| Crystal | Symmetry | System | Theory | Remark | Calculated band gap E$_{g}$ [eV] | experiment |
|---|---|---|---|---|---|---|
| FeSi-type RuSi | P213 | - | vdW-DF3-opt2 | - | 0.22 | band gap = 0.31 eV (activated resistivity) |
| rhombohedral ordered BaS$_{0.5}$Te$_{0.5}$ | #166 | - | PBEsol+D3(BJ) | - | 1.62 | - |
| orthorhombic Mo$_{2}$SiC | #44 | - | DFT-LDA | - | 0.00 | - |
| cubic NbRhBa$_{2}$O$_{6}$ | #225 | - | HSE06 hybrid DFT | - | 2.67 | - |
| monoclinic Cd$_{4}$BeMgSe$_{2}$Te$_{4}$ | #5 | - | OFR2 | - | 1.21 | - |
| BaLaZn2Si2 | P-3m1 | +1% biaxial strain in the (0001) plane | r2SCAN+D3(BJ)-ATM+SOC | - | 0.00 | - |
| cubic SnPdRhHf | #216 | - | DFT-LDA | - | 0.00 | - |
| trigonal Cu$_{2}$BaGeS$_{4}$ | #152 | ε$_{biax}$ = +1.6% in the (0001) plane | HSE06 hybrid DFT | - | 2.34 | unstrained Cu2BaGeS4 (P3121): band gap = 2.49 eV (UV-vis diffuse reflectance) |
| tetragonal NiCa$_{2}$N$_{2}$ | #139 | - | GGA-PBEsol | doubtful: it relaxed to a cell whose proportions differ from the given one's by over 8% | 0.14 | - |
| cubic ZnIrBa$_{2}$O$_{6}$ | #225 | 12 GPa | LDA (VWN) | not the ground state | 0.00 | - |
| Na2CuAs | Cmcm | +2% uniaxial strain along [001], other dimensions held | mBJ | - | 1.41 | - |
| tetragonal PdRuTi$_{4}$ | #123 | ε$_{biax}$ = -2% in the (001) plane | HSE06 hybrid DFT | - | 0.00 | - |